Q: What does BEEF-vdW give for CuMn2Pd3 [P4/mmm]?
A: The net spin moment is 0.0 μB per atom.

Q: What does SG4 give for rock-salt PbTe [Fm-3m] (remark: without LO-TO splitting)?
A: The maximum zone-center phonon frequency (no LO-TO splitting) is 53 cm-1.
In the lab, it shows a highest zone-centre phonon of 18 cm⁻¹ (rock salt, 5 K, optical spectroscopy).

Task: estimate the r²SCAN result for In3PdPt2Zn3Zr3 [Imm2] (under 10 GPa pressure).
Answer: DOS near EF (about ±0.4 eV) 0.332 states/eV per atom

Task: estimate the DD-RSH-CAM result for CaMg2H6 [P4/mmm] (+0.8% biaxial strain in the (110) plane).
Answer: calculated Eg^dir 4.615 eV

Task: estimate the MACE-MPA-0 (machine-learned potential) result for Sr2PtNi3 [R-3m].
Answer: min. optical phonon freq. at Γ (imag. as negative) 74.41 cm-1

Q: What does r²SCAN give for Cu3S2TaTe2 [Cmm2] (under 2 GPa pressure)?
A: The average volume per atom is 22 Å3/atom.

Q: What does HSE06 give for AuHfZn2 [F-43m]?
A: The E_f is -0.3 eV per atom.

Task: estimate the r²SCAN result for SrMg2SbBi [P3m1].
Answer: average volume per atom 31 Å3/atom

Task: estimate the PBEsol result for NbRuAs [F-43m].
Answer: Poisson's ratio (Hill) 0.342, longitudinal acoustic velocity (polycrystalline average) 5.857 km/s, S-wave velocity of the polycrystalline material 2.868 km/s and Debye temperature (elastic) 371.9 K

Q: What does r²SCAN give for AsCuSn [P63mc] (remark: without LO-TO splitting)?
A: The maximum zone-center phonon frequency (no LO-TO splitting) is 220 cm-1.

Task: estimate the HSE06 result for BaGeSr [F-43m].
Answer: calculated band gap 0.6 eV

Task: estimate the PBEsol result for Zn3N2 [C2/m] (remark: without LO-TO splitting).
Answer: maximum zone-center phonon frequency (no LO-TO splitting) 579 cm-1

Task: estimate the PBEsol result for Al2CuNaO4 [R-3m] (1/1 superlattice).
Answer: average volume per atom 9 Å3/atom

Task: estimate the v2-sregTM result for SbScSe [P4/nmm] (+1.5% [001] uniaxial strain).
Answer: DOS near EF (about ±0.2 eV) 0.423 states/eV per atom

Task: estimate the LDA result for GeO2 [I-42d].
Answer: mean clamped-ion dielectric constant 2.742, n_avg (long-wavelength limit, mean over directions) 1.656 and birefringence n∥ − n⊥ relative to the optic axis 0.013
In experiments on GeO2 (P42/mnm), the electronic permittivity is 4.4 (along c). In experiments on GeO2 (hexagonal, P3121), the size of the birefringence is 0.04. In experiments on GeO2 (phase not stated), the refractive index is 2.016 (at 589 nm, 6-coordinate polymorph).

Task: estimate the PBEsol+SOC result for Au2Ta [P6/mmm].
Answer: elastic constant C13 116.3 GPa, elastic constant C33 422.9 GPa, elastic constant C44 42.86 GPa, Poisson's ratio (Hill) 0.351, longitudinal acoustic velocity (polycrystalline average) 4.092 km/s and S-wave velocity of the polycrystalline material 1.959 km/s

Task: estimate the HISS result for Cd3S3Se2Zn2 [R3m].
Answer: calculated band gap 2.6 eV

Q: What does r²SCAN+D3(BJ) give for ordered HgBr1.5I0.5 [Cm] (under 2 GPa pressure)?
A: The min. optical phonon freq. at Γ (imag. as negative) is 18.21 cm-1.

Task: estimate the PBEsol result for AgIn2Sc3Se8 [R3m].
Answer: Voigt–Reuss–Hill shear modulus 17.32 GPa, aggregate Young's modulus Y (VRH) 47.48 GPa, elastic constant C11 87.56 GPa, elastic constant C12 45.91 GPa, elastic constant C13 45.82 GPa and elastic constant C33 102.7 GPa

Q: What does r²SCAN+SOC give for strontium hexafluorozirconate (SrZrF6) [Fm-3m]?
A: The E_f is -4.1 eV per atom.

Task: estimate the AM05 result for MgNiPtZn [I-4m2].
Answer: calculated band gap 0.0 eV

Task: estimate the LDA result for Al3As5GaSc [Imm2].
Answer: average volume per atom 23 Å3/atom

Task: estimate the r²SCAN result for Ta3Nb3As3Sb2P [C2].
Answer: average volume per atom 18 Å3/atom

Q: What does LDA give for AuNiTi2 [P4mm]?
A: The DOS near EF (about ±0.2 eV) is 0.732 states/eV per atom, the Fermi-surface average of vF is 2.996 10⁵ m/s, the Voigt–Reuss–Hill shear modulus is 73.53 GPa, the aggregate Young's modulus Y (VRH) is 194.9 GPa, the elastic constant C11 is 243.9 GPa and the elastic constant C12 is 160.2 GPa.